TiMoAl10 (space group P312), Ge substituting for Al (site 4 of 5), 1 in 30
functional: DFT-PBE
remark: doubtful
density of states within about 0.4 eV of the Fermi level: 0.433 states/eV per atom

Pb2SnTiO6 (lead tin titanium oxide) (space group R3m), neutral Pb vacancy (site 2 of 2), 30-atom cell, from the pure elements
functional: DFT-PBEsol
formation energy: 4.83 eV

Ta3WC4 (tantalum tungsten carbide) (space group Pm-3m)
functional: DFT-PBEsol
density: 14.95 g/cm³
mean distance to the nearest neighbour: 2.208 Å
lattice constant a: 4.415 Å
mean distance from Ta to its 6 nearest neighbours: 2.208 Å
mean distance from W to its 6 nearest neighbours: 2.208 Å

bcc Fe (space group Im-3m), Ni substitutional, 1 in 32
functional: SevenNet-l3i5 (machine-learned potential)
substitution energy: -0.19 eV

α-GeSe (space group Pnma), two-dimensional structure, 1 layer
functional: HSE03
computed smallest direct gap: 1.442 eV
experiment: GeSe (Pnma): smallest direct gap = 1.52 eV (nanostructure, 4 layers, diffuse reflectance)

Ti-Ta-W compound TiTaW2 (space group P-3m1)
functional: MS2
density of states within about 0.4 eV of the Fermi level: 1.011 states/eV per atom

In2GaAl3N6 (indium gallium aluminum nitride) (space group P3m1), neutral In-on-Al antisite defect (site 2 of 3), 36-atom cell, from the pure elements
functional: PBEsol+D3(BJ)
remark: doubtful: it includes the strain energy of another functional's geometry
formation energy: 2.29 eV

Ag3CuI4 (silver copper iodide) (space group P-43m), neutral interstitial O, 32-atom cell
functional: DFT-PBE
largest shift of a host atom: 0.744 Å

SnSiGe2 (001) surface (space group C2/m), 14.2 Å film, hydrogen-capped
functional: DFT (LDA)
remark: doubtful: it includes the strain energy of another functional's geometry
surface energy relative to the bulk and H2 molecules: 0.412 J/m²

YNi2B2C (space group I4/mmm), (100) surface, 7.1 Å film
functional: DFT-PBE
density of states within about 0.2 eV of the Fermi level: 0.507 states/eV per atom

HfTiSi2O8 (space group Cmmm), neutral O self-interstitial, 24-atom cell
functional: DFT-PBE
largest shift of a host atom: 0.704 Å

Mg2AlNbO6 (magnesium aluminum niobium oxide) (space group R3), Ge incorporated on the Al sublattice, 1 in 4
functional: PBE0@PBE
computed widest gap near the Fermi level: 5.034 eV
computed gap between filled and empty levels: 1.457 eV
net spin moment of the cell: 1 μB
largest spin moment on one atom: 0.197 μB

sillimanite (Al2SiO5) (space group Pnma)
functional: DFT-r2SCAN
remark: doubtful: it includes the strain energy of another functional's geometry
formation energy: -3.25 eV/atom
experiment: formation enthalpy = -2586.1 kJ/mol (sillimanite, 298.15 K)

HfTi3O8 (hafnium titanium oxide) (space group Cm)
functional: DFT-HSE06
computed widest gap near the Fermi level: 4.484 eV
computed gap between filled and empty levels: 4.484 eV

BiSbSeTe2 (space group R3m)
functional: PBE+D3(BJ)
shear modulus (Hill average): 24.87 GPa
Young's modulus (Hill average): 61.87 GPa
elastic constant C11: 81.92 GPa
elastic constant C12: 21.45 GPa
elastic constant C13: 27.99 GPa

MgCd2SeTe2 (11-20) surface (space group P3m1), 6.7 Å film
functional: DFT-r2SCAN
surface energy: 0.33 J/m2

Bi3Se4 (bismuth selenide) (space group R-3m)
functional: DFT (LDA)
density of states within about 0.2 eV of the Fermi level: 0.393 states/eV per atom

ScAlN2 (scandium aluminum nitride) (space group Pna21), (010) facet, 13.7 Å film
functional: DFT-PBEsol
electron affinity: 2.04 eV

NaSbTeSe (space group P2/m)
functional: DFT-PBEsol
transverse speed of sound in a polycrystal: 1.959 km/s
elastic Debye temperature: 212.7 K

NaLi3H8O4Cl4 (space group C2/m)
functional: HSE06@PBE
computed band gap: 6.51 eV

Ta3NbS8 (tantalum niobium sulfide) (space group Pmm2), neutral Ta vacancy (site 1 of 3), 24-atom cell
functional: PBE+D3(BJ)
mean outward shift of the defect site's first shell of neighbours: 0.025 Å
largest shift of a host atom: 0.098 Å

Hf3Si3N8 (space group C2)
functional: DFT-PBE
remark: doubtful
hole mass (harmonic mean over directions): 3.375 m_e

Nb2WCrN2 (niobium tungsten chromium nitride) (space group P4mm), neutral Nb-on-W antisite defect, 24-atom cell
functional: DFT-r2SCAN
density of states within about 0.4 eV of the Fermi level: 0.321 states/eV per atom

In2Ga3Sb5 (indium gallium antimonide) (space group C2)
functional: r2SCANh
computed widest gap near the Fermi level: 0.761 eV
computed gap between filled and empty levels: 0.761 eV
experiment: Ga0.6In0.4Sb (alloy, F-43m): band gap = 0.4 eV (polycrystal, 300 K, electrical and optical)